Computed values

Compound & Space group & Case & Functional & Result & observed \\
\hline
Ni3AuSn2 & P6/mmm, hexagonal & using the Ni3InSn2 cell parameters & HISS & DOS near EF (about ±0.2 eV) 0.352 states/eV per atom; spin polarization around the Fermi energy -2.52 %; maximum local spin moment 0.074 Bohr magnetons & - \\
PtNi & R-3m, rhombohedral & - & HSE & DOS near EF (about ±0.2 eV) 0.290 states/eV per atom; spin polarization around the Fermi energy 1.49 %; maximum local spin moment 1.177 Bohr magnetons & Ni0.5Pt0.5 (alloy, Fm-3m): ordered moment = 0.28 μB (for Ni, magnetic diffuse neutron scattering) \\
AlScZr2 & P4mm, tetragonal & - & LAK & DOS near EF (about ±0.2 eV) 0.850 states/eV per atom; mean Fermi speed 2.904 10⁵ m/s & - \\
Pt5Sn & P-62m, hexagonal & - & HSEsol & DOS near EF (about ±0.2 eV) 0.466 states/eV per atom; G_VRH 49.02 GPa; polycrystalline Young's modulus (Hill) 138.4 GPa; elastic tensor component C11 358.3 GPa; elastic tensor component C12 233.6 GPa; elastic tensor component C13 201.8 GPa & - \\
BaCaZn2Ge2 & P-3m1, trigonal & using the BaCaZn2Sn2 cell parameters & r2SCAN+SOC & DOS near EF (about ±0.2 eV) 0.069 states/eV per atom & - \\
IrPt2Zn & P4/mmm, tetragonal & - & rMS-RPBEl & DOS near EF (about ±0.2 eV) 0.750 states/eV per atom; mean Fermi speed 4.540 10⁵ m/s & - \\
Mg4PdAl & I422, tetragonal & - & HSE & DOS near EF (about ±0.2 eV) 0.281 states/eV per atom & - \\
purple plague (AuAl2) & - & - & optB86b-vdW & DOS near EF (about ±0.2 eV) 0.307 states/eV per atom; mean Fermi speed 10.89 10⁵ m/s & - \\
LaZn2Al2 & I4/mmm, tetragonal & - & LDA+SOC & DOS near EF (about ±0.2 eV) 0.305 states/eV per atom & - \\
ScNbB2 & Amm2, orthorhombic & - & GGA-PBEsol & DOS near EF (about ±0.2 eV) 0.638 states/eV per atom; mean Fermi speed 3.213 10⁵ m/s; G_VRH 156.9 GPa; polycrystalline Young's modulus (Hill) 367.4 GPa; direction-averaged Drude plasma frequency 4.323 eV; ⟨ρλ⟩ (orientational average) 10.65 10⁻¹⁶ Ω m² & - \\
Ga & Cmcm, orthorhombic & under 6 GPa pressure & GGA-PBEsol & DOS near EF (about ±0.2 eV) 0.328 states/eV per atom; mean Fermi speed 14.38 10⁵ m/s & - \\
Sc2Co3Ga & R-3m, rhombohedral & under 2.5 GPa pressure & optPBE-vdW & DOS near EF (about ±0.2 eV) 1.179 states/eV per atom & - \\
MnPtCu2 & I4/mmm & +3% uniaxial strain along [110] & HSE & DOS near EF (about ±0.2 eV) 0.268 states/eV per atom; spin polarization around the Fermi energy -24.33 %; maximum local spin moment 4.390 Bohr magnetons; total energy per atom referenced to zero strain 5.640 meV/atom; σ_uniaxial (tensile > 0) 4.112 GPa & - \\
Zr2PdAl3 & R-3m & - & WC & DOS near EF (about ±0.2 eV) 0.994 states/eV per atom & - \\
CoAuAg2 & R3m, rhombohedral & - & SOGGA & DOS near EF (about ±0.2 eV) 0.806 states/eV per atom; mean Fermi speed 3.816 10⁵ m/s; spin polarization around the Fermi energy -65.95 %; maximum local spin moment 1.799 Bohr magnetons & - \\
Sc2CdGa3 & P3m1, trigonal & - & r2SCAN+SOC & DOS near EF (about ±0.2 eV) 0.409 states/eV per atom & - \\
In3NAs2 & P3m1, trigonal & under uniaxial strain of +3% in the [0001] direction, other dimensions fixed & r²SCAN & DOS near EF (about ±0.2 eV) 0.125 states/eV per atom; total energy per atom referenced to zero strain 8.827 meV/atom; σ_uniaxial (tensile > 0) 3.879 GPa & - \\
TiNb2V & F-43m, cubic & - & PBEsol+SOC & DOS near EF (about ±0.2 eV) 1.963 states/eV per atom & - \\
NbRuIrMo & Pmmm & - & HSEsol & DOS near EF (about ±0.2 eV) 0.756 states/eV per atom; mean Fermi speed 6.404 10⁵ m/s; G_VRH 120.8 GPa; polycrystalline Young's modulus (Hill) 321.4 GPa; isotropic Poisson ratio (VRH) 0.331; polycrystalline P-wave velocity 5.919 km/s & - \\
Y3Ni2Ag & P4/mmm, tetragonal & - & r²SCAN & DOS near EF (about ±0.2 eV) 0.709 states/eV per atom & - \\
SrLaInSn & F-43m, cubic & - & LAK & DOS near EF (about ±0.2 eV) 0.575 states/eV per atom; mean Fermi speed 6.217 10⁵ m/s & - \\
Pb2MnO2Cl2 & I4/mmm, tetragonal & - & PBEsol+SOC & DOS near EF (about ±0.2 eV) 0.170 states/eV per atom; maximum local spin moment 4.201 Bohr magnetons; maximum absolute site-resolved orbital moment m_orb 0.002 Bohr magnetons & - \\
Ti2PtPd & Cmmm, orthorhombic & - & optB88-vdW & DOS near EF (about ±0.2 eV) 1.128 states/eV per atom; mean Fermi speed 3.636 10⁵ m/s & - \\
LiCu3 & Pm-3m, cubic & sheared by +2.4% between the [110] and [001] axes & GGA-PBEsol & DOS near EF (about ±0.2 eV) 0.344 states/eV per atom; total energy per atom referenced to zero strain 1.324 meV/atom; shear stress 1.614 GPa & - \\